First-principles data

We ran DFT-HSE06 on the (10-10) surface of Hf2Mn3Ga in P63/mmc (12.7 Å film) and found that its work function φ is 4.12 eV.
When the (100) face of orthorhombic V₄WRu in Cmmm (8.4 Å slab) is calculated with DFT-PBEsol, the work function φ is 4.76 eV.
We ran DFT-r2SCAN on the (010) face of orthorhombic Zr₅CN₄ in Immm (4.6 Å slab) and found that its work function φ is 2.43 eV.
When the (101) surface of La4YSn3 in I4/mcm (5.6 Å film) is calculated with DFT-PBEsol, the work function φ is 3.04 eV.
When the (100) surface of HfPd4In3 in I4/mmm (4.6 Å film) is calculated with DFT-HSE06, the work function φ is 4.49 eV.
When the (100) face of tetragonal VNi in P4/nmm (8.8 Å slab) is calculated with DFT-PBEsol, the work function φ is 4.20 eV.
When the (010) face of orthorhombic Y₂IrNi in Amm2 (3.9 Å slab) is calculated with MGGAC, the work function φ is 2.89 eV.
We ran DFT-PBEsol on the (101̄0) face of hexagonal VCu₂ in P6/mmm (7.2 Å slab) and found that its work function φ is 5.09 eV.
We ran DFT-r2SCAN on the (110) face of tetragonal Mo₈Ru in I4/mmm (13.2 Å slab) and found that its work function φ is 4.78 eV.
When a (010) film of HfIn2 (about 14 Å thick, with Sn for the outermost In) is calculated with DFT-HSE06, the work function φ is 3.82 eV.
We ran DFT (LDA) on a (001) film of Ca3Ni4In4 (about 8 Å thick (on the ordered crystal's own axes)) and found that its work function φ is 4.03 eV.
We ran DFT-HSE06 on the (001) face of tetragonal iron disilicide in P4/mmm (20.4 Å slab) and found that its work function φ is 5.73 eV. As measured, FeSi2 (Cmce) has a work function of 4.7 eV (film, ultraviolet photoelectron spectroscopy).
When the (112̄0) face of rhombohedral Sc₂ZrN₂ in R3̄m (6.4 Å slab) is calculated with DFT-r2SCAN, the work function φ is 3.02 eV.
When an isolated sheet of hexagonal zinc indium sulfide in P6₃mc (2L) is calculated with DFT (LDA) (remark: doubtful), the work function φ is 7.06 eV.
When the (001) face of monoclinic Ca₂Ir₂GaAl in C2/c (8.3 Å slab) is calculated with DFT-HSE06, the work function φ is 3.49 eV.
When a (112̄0)-oriented slab of HfTiNi₂ (roughly 8 angstroms thick, using the ordered phase's crystallographic axes, outermost nickel atoms replaced by platinum) is calculated with DFT-HSE06, the work function φ is 4.14 eV.
When the (010) face of monoclinic Ta₄CN in C2/m (4.6 Å slab) is calculated with DFT-PBEsol, the work function φ is 3.70 eV.
When the (112̄0) face of hexagonal Nb₄GeC₂Sb in P6̄m2 (6.5 Å slab) is calculated with DFT-HSE06, the work function φ is 4.05 eV.
When the (101) face of tetragonal Hf₅Ru₄Zn in P4/mmm (12.6 Å slab) is calculated with rMS-RPBEl, the work function φ is 3.62 eV.
When the (110) face of tetragonal germanium phosphide (10.0 Å slab) is calculated with HISS, the work function φ is 4.44 eV.
When a (010)-oriented slab of Ti₃Ir₂NiIn₂Al (roughly 13 angstroms thick, using the ordered phase's crystallographic axes, outermost indium atoms replaced by lead) is calculated with DFT-PBEsol, the work function φ is 4.25 eV.
We ran DFT-PBEsol on the (100) face of tetragonal ScAsTe in P4/nmm (3.9 Å slab) and found that its work function φ is 5.03 eV.
We ran DFT-PBEsol on the (100) surface of Co5Ag3 in Imm2 (3.9 Å film) and found that its work function φ is 4.39 eV.
We ran DFT-PBEsol on the (100) face of monoclinic Sc₅GeTe₅ in C2/m (18.1 Å slab) and found that its work function φ is 4.04 eV.